Computed values

InF3 (Pm-3m)
functional: GW (G₀W₀@PBE)
calculated band gap: 7.59 eV
experimental value: InF3 (R-3c): band gap 8.2 eV

Pd6Ge2Si (P-62m), +2.4% biaxial strain in the (0001) plane
functional: DFT-PBE
volume: 15.1 Å³/atom

Hg2Zn2S2TeSe (Pm), -1.5% (001) biaxial strain
functional: DFT-PBE
energy relative to the unstrained cell: 3.219 meV/atom
mean in-plane stress, positive in tension: -1.250 GPa

β-tridymite SiO2 (P63/mmc), at 2 GPa
functional: DFT-r2SCAN
lattice constant a: 5.214 Å
lattice constant c: 8.506 Å
density: 1.992 g/cm³
mean distance to the nearest neighbour: 1.596 Å
shortest distance from O to its first shell of neighbours: 1.596 Å
longest distance from O to its first shell of neighbours: 1.596 Å
experimental value: SiO2 (high tridymite, P63/mmc) at ambient pressure: density 2.2 g/cm³ (high-temperature form); SiO2 (α-tridymite, P63/mmc) at ambient pressure: a = 5.01, c = 8.18 Å (hexagonal cell)

PtTiSi4 (R-3m)
functional: LAK
density of states within about 0.2 eV of the Fermi level: 0.339 states/eV per atom

AlB5P6 (Amm2), at 1.5 GPa
functional: DFT (LDA)
volume: 15.7 Å³/atom

V2Sr3BaO8 (Cm)
functional: DFT-r2SCAN
largest spin moment on one atom: 0.910 μB

GeTe (P63/mmc)
functional: DFT-PBE
remark: doubtful
density of states within about 0.2 eV of the Fermi level: 0.120 states/eV per atom

ZrFePdSi2 (I-4m2)
functional: PET-OMat-S (machine-learned potential)
energy of formation: -0.68 eV/atom

Ga5PAs4 (R3m), -0.5% biaxial strain in the (0001) plane
functional: DFT-PBE
volume: 23.0 Å³/atom

ZnP2O6 (Cc), -0.5% uniaxial strain along [010]
functional: DFT-PBEsol
lattice constant a: 7.688 Å
lattice constant b: 7.626 Å
lattice constant c: 16.47 Å
density: 3.075 g/cm³
mean distance to the nearest neighbour: 1.563 Å
shortest distance from P to its first shell of neighbours: 1.488 Å
experimental value: ZnP2O6 (Cc): a = 7.635, b = 7.608, c = 16.335 Å (single crystal, 293 K, single-crystal X-ray diffraction, on the paper's own axes); unstrained ZnP2O6 (amorphous): density 2.88 g/cm³ (melt-quenched glass)

Ta2HfC3 (I4/mmm)
functional: DFT-PBEsol
remark: doubtful: it includes the strain energy of another functional's geometry
energy of formation: -0.79 eV/atom

Mo3WTe8 (Pm), +2% uniaxial deformation along [010], cell otherwise fixed
functional: PBE+D3(BJ)
density of states within about 0.4 eV of the Fermi level: 0.347 states/eV per atom
energy relative to the unstrained cell: 3.746 meV/atom
uniaxial stress, positive in tension: 2.547 GPa

VTaSe5 (C2/m)
functional: DFT-PBEsol
net moment: 0.08 μB/atom

Mo3WSe8 (P-6m2)
functional: DFT (LDA)
calculated smallest direct gap: 1.198 eV

Si7C (Amm2)
functional: DFT-r2SCAN
density of states within about 0.2 eV of the Fermi level: 0.055 states/eV per atom

Al4PAs3 (Amm2)
functional: GFN1-xTB (tight binding)
shear modulus (Hill average): 30.38 GPa
Young's modulus (Hill average): 79.41 GPa
Poisson's ratio (Hill average): 0.307
Vickers hardness (empirical estimate): 4.588 GPa
longitudinal speed of sound in a polycrystal: 5.576 km/s
transverse speed of sound in a polycrystal: 2.944 km/s

WNiSrBaO6 (F-43m), -0.8% uniaxial strain parallel to [001]
functional: DFT-r2SCAN
largest spin moment on one atom: 1.695 μB
energy relative to the unstrained cell: 0.521 meV/atom
uniaxial stress, positive in tension: -1.509 GPa

Pd2TeSe3 (Pc), -1.5% biaxial strain in the (001) plane
functional: optB88-vdW
density of states within about 0.4 eV of the Fermi level: 0.566 states/eV per atom

GaInScN3 (C2/m)
functional: r²SCAN+rVV10+SOC
remark: doubtful: it includes the strain energy of another functional's geometry
energy of formation: -0.78 eV/atom

Ni4SeTe3 (P-3m1), P-3m1 order with 50% unlike pairs
functional: DFT-PBE
energy relative to the P-6m2 order: -0.621 meV/atom

ScAuSe2 (I41/amd)
functional: vdW-DF-cx
density of states within about 0.2 eV of the Fermi level: 0.261 states/eV per atom

Ru3Ir (Pm-3m)
functional: DFT-PBEsol
lowest optical phonon at the zone centre (negative if imaginary): 124.0 cm⁻¹

Al3GaIn2N6 (Cm)
functional: LAK
mean electron mass: 0.24 m_e